Simulation summary

At the DFT-r2SCAN level, Pb2Sr3Ra (Pmc2_1, #26) shows a calculated band gap Eg of 0.3 eV. At the DFT-HSE06 level, C5H6N4OS (C2/c, #15) shows a calculated band gap Eg of 3.3 eV. At the r2SCAN+U level, CuFeF5 (P-1) shows a calculated band gap Eg of 2.2 eV. According to r2SCAN+rVV10, CuSnTe2 (P2/m) has a calculated band gap Eg of 0.0 eV. At the DFT-HSE06 level, V3Na5F14 (Cccm, #66) shows a calculated band gap Eg of 3.6 eV. At the DFT-HSE06 level, WBr2Cl2 (C2/m, #12) shows a calculated band gap Eg of 1.1 eV. At the DFT-HSE06 level, PaAc2Rb3S6 (C2/m, #12) shows a calculated band gap Eg of 0.0 eV. At the DFT-HSE06 level, HgK3Rb3Br8 (R-3m, #166) shows a calculated band gap Eg of 3.4 eV. At the DFT-HSE06 level, YBe3As3 (R-3) shows a calculated band gap Eg of 0.7 eV. At the DFT-HSE06 level, EuFr3F6 (R-3m, #166) shows a calculated band gap Eg of 5.1 eV. According to DFT-HSE06, In2VO5 (Pna21) has a calculated band gap Eg of 2.1 eV. Measurements on CoLaO3 (R-3c) find a band gap of 0.3 eV (at an unstated temperature, by optical conductivity). According to DFT-HSE06, CoLaO3 (R-3c, #167) has a calculated band gap Eg of 2.7 eV.